DFT results

tetragonal Zr4CP4 in I4/mmm, under biaxial strain of +1.5% in the (001) plane, other dimensions fixed; SevenNet-0 (machine-learned potential); lowest optical phonon at the zone centre (negative if imaginary) 37.25 cm⁻¹
monoclinic GeSi2O6 in C2, uniaxial strain ε = -1.2% along [001]; GGA-PBEsol; electron effective mass 0.52 electron masses
orthorhombic K2S3 in Cmc21, under biaxial strain of +3% in the (001) plane, other dimensions fixed; GGA-PBEsol; mean distance to the nearest neighbour 2.521 Å; shortest distance from K to its first shell of neighbours 3.136 Å; longest distance from K to its first shell of neighbours 3.614 Å
orthorhombic perovskite BaTiO3, under biaxial strain of -2.4% in the (001) plane, other dimensions fixed; GW (G0W0@PBE); calculated band gap 3.4 eV; vs experiment: BaTiO3 (P4mm): band gap 3.2 eV (undoped)
tetragonal KLaRu2O6 in P4/mmm, under biaxial strain of -3% in the (100) plane, other dimensions fixed; GGA-PBEsol; density of states within about 0.2 eV of the Fermi level 0.544 states/eV per atom; energy relative to the unstrained cell 37.01 meV/atom; mean in-plane stress, positive in tension -17.87 GPa
γ-Ni; GGA-PBE; density of states within about 0.2 eV of the Fermi level 1.650 states/eV per atom; mean Fermi velocity 2.861 10⁵ m/s; spin polarisation near the Fermi level -78.61 %; shear modulus (Hill average) 95.32 GPa; Young's modulus (Hill average) 245.9 GPa; elastic constant C11 274.9 GPa; vs experiment: shear modulus 78 GPa (approximate), Young's modulus 207 GPa (fcc, average), C11 248.1 GPa (single crystal, 300 K)
orthorhombic BaSi in Cmcm, in the unit cell of BaGe; AM05; density of states at the Fermi level 0.255 states/eV per atom
CaMgAsI in Pmm2, +1.5% biaxial strain in the (001) plane, other dimensions held; MACE-MPA-0 (machine-learned potential); energy relative to the unstrained cell 3.078 meV/atom; mean in-plane stress, positive in tension 0.871 GPa
tetragonal SnWSe5 in I4mm; PET-OMat-S (machine-learned potential) (remark: without LO-TO splitting); highest zone-center phonon 313 cm⁻¹
Ti4NiP in P4/mcc, -0.75% biaxial strain in the (100) plane; PET-OMat-S (machine-learned potential); energy relative to the unstrained cell 1.042 meV/atom; mean in-plane stress, positive in tension -1.515 GPa
elpasolite K2LiScF6, under 6 GPa pressure; DFT-LDA; volume 12 Å³ per atom
orthorhombic HfZr3O8 in C222; PET-OMat-S (machine-learned potential); lowest optical phonon at the zone centre (negative if imaginary) 118.7 cm⁻¹
orthorhombic Hf2TiTaSi4 in Pmm2; r²SCAN; volume 16 Å³ per atom
Al2PCl in R-3m; PET-OMAD-S (machine-learned potential); formation energy -0.3 eV per atom
InTe in P63/mmc; GGA-PBE; volume 31 Å³ per atom; vs experiment: InTe (Fm-3m): volume 29.22 Å³/atom (diffraction)
C49 HfSi2 in Cmcm; GGA-PBEsol; bulk modulus 139 GPa
Cd4HgS5 in I-4m2; DFT-LDA; volume 24 Å³ per atom
rhombohedral Mg2SnSiO6 in R3, (0001) biaxial strain, ε = +1.5%; r²SCAN; calculated band gap 4.1 eV
trigonal NbMoS2Se2 in P3m1, (0001) biaxial strain, ε = -1.2%; PBE+D3(BJ); density of states within about 0.2 eV of the Fermi level 0.459 states/eV per atom; energy relative to the unstrained cell 4.314 meV/atom; mean in-plane stress, positive in tension -2.826 GPa
α-NiS in P63/mmc, +2.4% biaxial strain in the (11-20) plane, other dimensions held; GGA-PBEsol; density of states within about 0.2 eV of the Fermi level 0.652 states/eV per atom; energy relative to the unstrained cell 13.90 meV/atom; mean in-plane stress, positive in tension 7.129 GPa
HfCrGa4 in Pmmm; PET-OMat-S (machine-learned potential); lowest optical phonon at the zone centre (negative if imaginary) 40.61 cm⁻¹
chalcopyrite CdSiAs2; GGA-PBEsol (remark: doubtful); long-wavelength refractive index (mean over directions) 3.766
hexagonal BAs in P63/mmc; GGA-PBE; density 5.669 g/cm³; mean distance to the nearest neighbour 2.325 Å; lattice constant a 3.261 Å; lattice constant c 5.454 Å; shortest distance from B to another atom 2.325 Å; vs experiment: BAs (zincblende, F-43m): density 5.22 g/cm³ (300 K)
hexagonal Mg3Ir in P63/mmc; GGA-PBEsol; density of states within about 0.2 eV of the Fermi level 0.322 states/eV per atom